First-principles data

compound; space group; case; theory; remark; result; expt.
CaMgY2O8; Cm, No. 8; -; MACE-MPA-0 (machine-learned potential); -; V/N 13.6 Å³ per atom; -
LaLuCu2O4; P-3m1, No. 164; -; SCAN; -; m_e* 0.78 m0; -
Fe3GaSn2; P6/mmm, No. 191; -; WC; not the ground state; V/N 16.4 Å³ per atom; -
Ni3S; C2/m, No. 12; -; DFT-PBEsol; -; computed energy band gap 0.00 eV; -
Ti4Ru5Al; P4/mmm; -; DFT-PBEsol; -; "lattice parameter a 3.036 Å; cell length c 15.11 Å; crystal density 8.628 g cm⁻³; ⟨d_NN⟩ 2.605 Å"; -
BaCu3O4; Cmmm, No. 65; -; PBEsol+DMFT; -; "largest screened d-shell local moment in the paramagnetic phase 0.462 μB; maximum short-time (τ = 0) d-shell moment 0.910 μB; quasiparticle mass enhancement 1/Z 3.167"; -
Pb4Se3Te; R3m; -; DFT-r2SCAN; -; V/N 39.9 Å³ per atom; -
ordered PbSe0.5Te0.5; P4/mmm, No. 123; -; MVS; -; computed energy band gap 0.50 eV; PbSe0.5Te0.5 (alloy, Fm-3m): band gap 0.3 eV (300 K, optical gap)
SiSe2; P63/mmc; -; PBEsol+D3(BJ); -; total energy with respect to the C2221 structure 170.5 meV per atom; -
PbHg4S5; I4/mmm, No. 139; at 1 GPa; PET-OMat-S (machine-learned potential); -; V/N 22.5 Å³ per atom; -
Na2SnBrI3; I4mm; -; GLLB-SC; -; reciprocal of the direction-averaged inverse hole effective mass 0.149 m0; -
TiRu3; Pm-3m, No. 221; -; DFT-r2SCAN; -; "crystal density 10.41 g cm⁻³; ⟨d_NN⟩ 2.705 Å; lattice parameter a 3.825 Å; average distance from the Ti site to its 12 nearest neighbors 2.705 Å"; -
Ga2Al4As3Bi3; P3m1, No. 156; -; PET-OMat-S (machine-learned potential); without LO-TO splitting; highest Γ-point phonon frequency 343 cm⁻¹; -
Fe3Pd; Pmmn, No. 59; -; DFT-HSE06; -; "near-Fermi-level density of states (DOS, window half-width ≈ 0.2 eV) 0.416 states/eV per atom; spin polarisation near the Fermi level -44.95 %; largest local spin magnetic moment μ_spin 3.410 μB"; -
CaTl2Bi2; I4/mmm, No. 139; -; HISS; -; V/N 33.5 Å³ per atom; -
SiH3F2NOS; P-1, No. 2; at 0.5 GPa; r2SCAN+rVV10+SOC; doubtful; reciprocal of the direction-averaged inverse hole effective mass 4.283 m0; -